Simulation summary

Hg4SiGe3 (R3m), using the Sn4SiGe3 cell parameters
functional: r²SCAN
lowest optical phonon at the zone centre (negative if imaginary): 12.61 cm⁻¹

Ru2CuAl3 (P4/mmm)
functional: GGA-PBEsol
lowest optical phonon at the zone centre (negative if imaginary): 118.1 cm⁻¹
resistivity from phonons at 300 K (in the basal plane): 7.281 μΩ cm
resistivity from phonons at 300 K (along c): 13.01 μΩ cm
electrons' mean free path at 300 K: 16.23 nm

PSe2S3F (P1)
functional: rVV10
lowest optical phonon at the zone centre (negative if imaginary): 28.57 cm⁻¹

gamma-tellurium dioxide, shear strain of +3% between the [010] and [001] directions
functional: GGA-PBEsol
lowest optical phonon at the zone centre (negative if imaginary): 56.30 cm⁻¹
mean electronic relative permittivity: 5.440
long-wavelength refractive index (mean over directions): 2.332
experiment: unstrained TeO2 (P41212): refractive index 2.26 (at 633 nm); unstrained TeO2 (alpha, tetragonal paratellurite, P41212): electronic permittivity 5.38 (single crystal, along c, 300 K, FT-IR reflectance)

Ge5Si2C (P3m1), under uniaxial strain of +1.5% in the [11-20] direction, other dimensions fixed
functional: GGA-PBEsol
lowest optical phonon at the zone centre (negative if imaginary): 57.54 cm⁻¹

NbAsS (Immm)
functional: r²SCAN
lowest optical phonon at the zone centre (negative if imaginary): 40.17 cm⁻¹

Mg2AuCu (Fm-3m)
functional: EAM (force field)
lowest optical phonon at the zone centre (negative if imaginary): 113.4 cm⁻¹

LiYTeSe (R3m)
functional: r2SCAN+D3(BJ)
lowest optical phonon at the zone centre (negative if imaginary): 105.1 cm⁻¹
mean electronic relative permittivity: 6.996
long-wavelength refractive index (mean over directions): 2.645
birefringence (extraordinary less ordinary index): -0.257

Ra2AuInO4 (P4/mmm), ε_biax = +1.5% in the (110) plane, all other strains zero
functional: GGA-PBEsol
lowest optical phonon at the zone centre (negative if imaginary): 50.24 cm⁻¹

BeZnS2 (P-4m2)
functional: PBEsol+D3(BJ)
lowest optical phonon at the zone centre (negative if imaginary): 140.9 cm⁻¹
mean electronic relative permittivity: 5.771
long-wavelength refractive index (mean over directions): 2.402
birefringence (extraordinary less ordinary index): 0.026

D019 Fe3Ga, -0.8% uniaxial strain parallel to [0001]
functional: PET-OMat-S (machine-learned potential)
lowest optical phonon at the zone centre (negative if imaginary): 129.6 cm⁻¹

Mg2Zn5S7 (R3m)
functional: GGA-PBEsol
lowest optical phonon at the zone centre (negative if imaginary): 29.65 cm⁻¹
mean electronic relative permittivity: 5.498
long-wavelength refractive index (mean over directions): 2.345
birefringence (extraordinary less ordinary index): -0.034

Ti2NbBi (P4/mmm)
functional: HSE
lowest optical phonon at the zone centre (negative if imaginary): 119.2 cm⁻¹

CaClI (C2/m), pressurized to 1.5 GPa
functional: PBEsol+D3
lowest optical phonon at the zone centre (negative if imaginary): 40.41 cm⁻¹

IrCuIn2 (Pmmm)
functional: GGA-PBEsol
lowest optical phonon at the zone centre (negative if imaginary): 86.28 cm⁻¹

Al2SeS (P3m1), using the Ga2SeS cell parameters
functional: r2SCAN+D3(BJ)
lowest optical phonon at the zone centre (negative if imaginary): 27.88 cm⁻¹

LuCoIrGe2 (I-4m2)
functional: r²SCAN
lowest optical phonon at the zone centre (negative if imaginary): 92.43 cm⁻¹

BaCu2Al (R-3m)
functional: HSEsol
lowest optical phonon at the zone centre (negative if imaginary): 54.24 cm⁻¹

ZrMoSiGe (Pmm2)
functional: GGA-PBEsol
lowest optical phonon at the zone centre (negative if imaginary): 47.03 cm⁻¹

wurtzite zinc telluride, (10-10) plane strained biaxially by +1.2%
functional: r²SCAN
lowest optical phonon at the zone centre (negative if imaginary): 43.67 cm⁻¹
mean electronic relative permittivity: 7.681
long-wavelength refractive index (mean over directions): 2.771
experiment: unstrained ZnTe (F-43m): electronic permittivity 7.28 (300 K); unstrained ZnTe (cubic, F-43m): refractive index 2.99 (at 633 nm)

ZrIr2As2 (I4/mmm), using the ZrCo2As2 cell parameters
functional: MACE-MPA-0 (machine-learned potential)
lowest optical phonon at the zone centre (negative if imaginary): 102.6 cm⁻¹

YPd (Cmcm)
functional: MEAM (force field)
lowest optical phonon at the zone centre (negative if imaginary): 12.26 cm⁻¹

WTiS2Se2 (P-6m2), using the WNbS2Se2 cell parameters
functional: r2SCAN+D3(BJ)
lowest optical phonon at the zone centre (negative if imaginary): 22.49 cm⁻¹

BeMn3O6 (R3)
functional: r²SCAN
lowest optical phonon at the zone centre (negative if imaginary): 200.8 cm⁻¹

CaPtN (P42/mmc), (110) plane strained biaxially by +3%
functional: r²SCAN
lowest optical phonon at the zone centre (negative if imaginary): 52.08 cm⁻¹

LaNb2Ru3 (P4/mmm), (100) plane strained biaxially by +1.6%
functional: r²SCAN
lowest optical phonon at the zone centre (negative if imaginary): 56.25 cm⁻¹

SrMg2Cu2 (I4/mmm)
functional: optB88-vdW
lowest optical phonon at the zone centre (negative if imaginary): 107.2 cm⁻¹

HfPb2O6 (P-31m)
functional: GGA-PBEsol
lowest optical phonon at the zone centre (negative if imaginary): 40.36 cm⁻¹

Ga2Se2S (Cm), (100) plane strained biaxially by -4.5%
functional: rVV10
lowest optical phonon at the zone centre (negative if imaginary): 20.07 cm⁻¹

Mg5S3Se2 (Cm), (001) plane strained biaxially by +1.2%
functional: GGA-PBEsol
lowest optical phonon at the zone centre (negative if imaginary): 65.63 cm⁻¹
mean electronic relative permittivity: 4.415
long-wavelength refractive index (mean over directions): 2.101

NiIn4 (Pm-3m)
functional: GGA-PBEsol
lowest optical phonon at the zone centre (negative if imaginary): 33.94 cm⁻¹

Mn2GaSi (P4/mmm)
functional: HSE
remark: doubtful
lowest optical phonon at the zone centre (negative if imaginary): 83.44 cm⁻¹